Simulation summary

PbSnSeTe (100) (P4/nmm), 4.4 Å thin film by PBEsol -> ionization potential 4.6 eV
indium gallium aluminum arsenide InGa₂Al₂As₅ (R3m), (11-20)-oriented surface, 4.1 Å thin film by PBE -> theoretical band gap 1.7 eV
ordered Sn₀.₅Ge₀.₅O₂ (010) (Cmmm), 13.3 Å thin film by PBE+D3 -> ionization potential 7.4 eV
niobium oxide Nb₂O₅ (Pmmn) by r2SCAN -> volume 14 Å³ per atom [measured: Nb2O5 (C2/c): volume 11.91 Å³/atom (diffraction)]
tin iridium oxide SnIrO₄ (I4₁md), neutral Sn on the Ir site, 24-atom supercell by PBEsol -> density of states within about 0.4 eV of the Fermi level 0.323 states/eV per atom
tantalum tungsten nitride TaW₇N₈ (Pm), Bi-for-W substitution (site 1 of 7), 1/14 substitution by PET-OMAD-S (machine-learned potential) -> substitution energy 1.0 eV
GeHfN2O (Cm) by SevenNet-l3i5 (machine-learned potential) -> volume 16 Å³ per atom
In3P2As (P3m1), (11-20) surface, 8.4 Å film by HSE06@PBE -> ionization potential 5.5 eV
Nb2SnWS4Se4 (Pmm2) by PET-OMAD-S (machine-learned potential) (remark: doubtful: it includes the strain energy of another functional's geometry) -> energy of mixing from NbWS2Se2 and NbSnS2Se2 in the Pmm2 structure 48.89 meV/atom
barium cadmium antimonide BaCd₂Sb₂ (P-3m1), (10-11)-oriented surface, 3.7 Å thin film by LDA -> electron affinity 3.2 eV
3C-SiC (110), d_slab = 10.8 Å, hydrogen termination by HSE06@PBE -> theoretical smallest direct gap 2.840 eV [measured: bulk SiC (3C, F-43m): smallest direct gap 6.0 eV (298 K)]
ZnCdSSe (P3m1) by PBEsol -> lattice constant a 4.009 Å, lattice constant c 6.716 Å
Ga₃InSe₃S (P3m1) by SevenNet-0+D3(BJ) (machine-learned potential) -> bulk modulus 30 GPa
hafnium oxide HfO₂ (P4₂/nmc), (100)-oriented surface, 5.4 Å thin film by PBEsol -> ionization potential 4.8 eV
Ga2AlAs3 (Imm2), (010) surface, 6.1 Å film by optB88-vdW -> theoretical smallest direct gap 0.861 eV
ordered WSe₀.₅Te₁.₅ (Pmm2) by HSE06@PBE (remark: doubtful: the step to a band edge, which was taken from another method's bands, may not hold here) -> theoretical band gap 1.2 eV